Computed values

Q: What does HSE give for LuAlO3 [R-3]?
A: The calculated least direct gap is 6.44 eV, the density is 7.37 g/cm³ and the energy above competing phases is 26 meV/atom.
Measurements on LuAlO3 (perovskite, Pnma) find a density of 8.34 g/cm³ (single crystal).

Task: estimate the AFQMC on cohesion (against r²SCAN) result for monoclinic lithium orthoantimonate (Li3SbO4) [No. 13].
Answer: correction by AFQMC to the cohesive energy 0.03 eV per atom

Q: What does r²SCAN+U give for Cr2O3F [Pmn21]?
A: The density is 4.74 g/cm³, the energy above competing phases is 20 meV/atom and the states at Fermi level is 0.19 per eV per atom.

Q: What does HSE give for AuGaCl4 [P-42c]?
A: The calculated least direct gap is 3.56 eV.

Task: estimate the r²SCAN+rVV10 result for LiReO4 [P31c].
Answer: density 3.24 g/cm³, energy above competing phases 57 meV/atom and cohesive energy 5.44 eV/atom
Measurements on LiReO4 (P-1) find a density of 4.81 g/cm³.

Q: What does r²SCAN give for NaMn3O4 [C2/m]?
A: The energy of formation is -1.94 eV/atom.

Task: estimate the r²SCAN result for tetragonal Ni2Cs2O3 [No. 139].
Answer: calculated band gap 2.02 eV

Q: What does GGA-PBE give for orthorhombic IrTa3B3 [No. 63]?
A: The energy of formation is -0.74 eV/atom.

Task: estimate the GGA-PBE result for CsKSe [R-3m].
Answer: density 3.08 g/cm³, energy above competing phases 14 meV/atom and cohesive energy 2.48 eV/atom

Q: What does r²SCAN give for rhombohedral VSiN2 [No. 166] (spin-restricted)?
A: The density is 5.46 g/cm³, the cohesive energy is 5.51 eV/atom and the states at Fermi level is 0.39 per eV per atom.

Q: What does r²SCAN give for hexagonal AlSc2 [No. 189]?
A: The energy of formation is -0.33 eV/atom.

Task: estimate the r²SCAN result for α-SnSe [Pnma].
Answer: energy of formation -0.43 eV/atom
As measured, it has a formation enthalpy of -88.7 kJ/mol.

Q: What does r²SCAN give for hexagonal barium metatantalate (BaTa2O6) [No. 193]?
A: The density is 7.02 g/cm³, the energy above competing phases is 15 meV/atom and the cohesive energy is 7.16 eV/atom.
Measurements on BaTa2O6 (hexagonal, P6/mmm) find a density of 7.65 g/cm³ (experimental density).

Q: What does r²SCAN+rVV10 give for hexagonal Tc3Nb3Cs2S6 [No. 174]?
A: The shear modulus is 20 GPa and the Young's modulus is 51 GPa.

Task: estimate the r²SCAN+rVV10 result for orthorhombic lithium aluminate (LiAlO2) [No. 33].
Answer: net moment 0.00 μB/atom

Q: What does r²SCAN+rVV10 give for trigonal zinc hydroxyfluoride (Zn(OH)F) [No. 156]?
A: The energy of formation is -1.81 eV/atom.

Q: What does r²SCAN give for tetragonal Pd4BaGe4 [No. 127]?
A: The net moment is 0.00 μB/atom.

Task: estimate the r²SCAN result for RuSi4P4 [P1].
Answer: density 3.55 g/cm³, energy above competing phases 170 meV/atom and cohesive energy 4.52 eV/atom

Task: estimate the GGA-PBE result for hexagonal Pt2NdB [No. 180].
Answer: volume 17.4 Å³/atom
Experiment gives it a volume of 16.73 Å³/atom (diffraction).

Task: estimate the DD-RSH-CAM with spin-orbit coupling result for CsBiS2 [P63/mmc].
Answer: calculated excess of the least direct gap over the band gap by DD-RSH-CAM 0.49 eV

Q: What does HSE give for tetragonal PdRb2H2 [No. 139]?
A: The calculated band gap is 1.72 eV.

Q: What does r²SCAN give for cubic Sn3Zn2Hg3Rh8 [No. 221]?
A: The volume is 15.9 Å³/atom.

Task: estimate the r²SCAN+rVV10 result for orthorhombic chromium(III) sulfide (Cr2S3) [No. 62].
Answer: largest atomic moment 2.74 μB, magnetisation 0.00 T and lead of parallel spins over the best other order -11.6 meV per magnetic atom
In experiments on Cr2S3 (β, R-3), the ordered moment is 1.82 μB (for Cr, 4.2 K, Cr III site).

Task: estimate the r²SCAN result for orthorhombic cesium tetrafluoroborate (CsBF4) [No. 62].
Answer: density 3.43 g/cm³, energy above competing phases -233 meV/atom and cohesive energy 4.95 eV/atom
As measured, it has a density of 3.305 g/cm³ (barite type).